Calculated properties

When Mg4HgSTe4 in R3m is calculated with r2SCAN meta-GGA, the E_f is -0.96 eV atom⁻¹.

In experiments on Si0.5Ge0.5 (diamond-type random alloy, Fd-3m), the highest zone-centre phonon is 490 cm⁻¹ (film, 300 K, Raman scattering). We ran PET-OMat-S (machine-learned potential) on ordered Si0.5Ge0.5 in P3m1, No. 156 (remark: without LO-TO splitting) and found that its top zone-centre optical mode is 398 cm-1.

Measurements on unstrained BP (adamantine, F-43m) find a band gap of 2.0 eV (300 K). When zinc-blende BP in F-43m (-3% biaxial strain in the (110) plane, other dimensions held) is calculated with TM, the calculated band gap is 0.64 eV.

We ran DFT-LDA on Mg6Ga3Si2Ge in C2, No. 5 and found that its DOS within ~0.4 eV of E_F is 0.221 states/eV per atom.

When ordered MgS0.8Te0.2 in I-4m2, No. 119 (-1% equibiaxial strain in (001)) is calculated with SG4, the minimum optical phonon frequency ω_min at the Γ point (imaginary modes negative) is 43.02 cm-1, the mean electronic dielectric constant ε_∞ is 4.570, the zero-frequency electronic refractive index (directional average) is 2.138 and the double refraction (n_e − n_o) is -0.004.

When rock-salt NaBr in Fm-3m (+2% uniaxial strain along [110]) is calculated with r2SCAN meta-GGA, the electron effective mass m* is 0.33 m0.

We ran vdW-DF3-opt1 on MgHfZrIn in P2/m, No. 10 and found that its DOS within ~0.4 eV of E_F is 0.836 states/eV per atom.

When In2Al2PBi3 in P3m1 is calculated with BLYP, the E_f is -0.17 eV atom⁻¹.

When Ca2SnP2 in Cmc21, No. 36 is calculated with r2SCAN meta-GGA, the E_f is -0.93 eV atom⁻¹.

When CsLiSO4 (Pnma) is measured, the volume is 16.25 Å³/atom (diffraction). We ran MACE-MPA-0 (machine-learned potential) on CsLiSO4 in F-43m, No. 216 and found that its atomic volume is 17.7 Å^3/atom.

When K2Cd2OSe2 in C2/m, No. 12 is calculated with DFT-LDA, the electron effective mass m* is 0.18 m0.

As measured, unstrained ZrGeO4 (I41/a) has a volume of 10.41 Å³/atom (diffraction). We ran HSE06 hybrid DFT on ZrGeO4 in Cmmm, No. 65 (-0.75% equibiaxial strain in (001)) and found that its atomic volume is 10.9 Å^3/atom.